First-principles data

CoPtO2 delafossite, [1-100], [11-20] shear strain component = +4.5%
functional: r²SCAN+SOC
calculated VBM–CBM gap: 0.00 eV
expt.: unstrained CoPtO2 (delafossite 3R, R-3m): band gap = 0 eV (metallic, no gap)

cobalt silicide (Co3Si) (space group P63/mmc, hexagonal), +2% (10-10) biaxial strain
functional: DFT (PBEsol)
DOS within ~0.2 eV of E_F: 1.189 states/eV per atom
strain energy: 12.83 meV atom⁻¹
mean biaxial stress (tension positive): 9.770 GPa

Al3GaAsP2Sb (space group Cm, monoclinic)
functional: PET-OMat-S (machine-learned potential)
bulk modulus B_0: 66 GPa

CdBaAsH (space group P4/nmm, tetragonal)
functional: PET-MAD-S 1.6 (machine-learned potential)
remark: without LO-TO splitting
highest-frequency Γ mode without LO–TO splitting: 796 cm-1

Al2SiS (space group I-42d, tetragonal), +2% uniaxial strain parallel to [100]
functional: r2SCAN meta-GGA
volume per atom: 21.7 Å3/atom

WTa2Mo6 (space group P-31m)
functional: EAM (force field)
bulk modulus B_0: 265 GPa

indium aluminum oxide (InAlO3) (space group R3m, rhombohedral), +0.5% uniaxial strain parallel to [11-20]
functional: DD-PBE0
calculated VBM–CBM gap: 4.59 eV

Al2In2PSb3 (space group R3m, rhombohedral), -2% (0001) biaxial strain
functional: AM05
DOS within ~0.2 eV of E_F: 0.050 states/eV per atom
strain energy: 7.761 meV atom⁻¹
mean biaxial stress (tension positive): -2.211 GPa

MgGeSe3 (space group R-3, rhombohedral)
functional: DFT (PBEsol)
volume per atom: 22.2 Å3/atom

MgSi (space group Cmcm)
functional: DFT-LDA
volume per atom: 18.0 Å3/atom

BaAl2S2Se2 (space group Cccm)
functional: HSE06 hybrid DFT
volume per atom: 27.6 Å3/atom

CsKLi2ZrS4 (space group P2)
functional: DFT (PBEsol)
remark: without LO-TO splitting
highest-frequency Γ mode without LO–TO splitting: 453 cm-1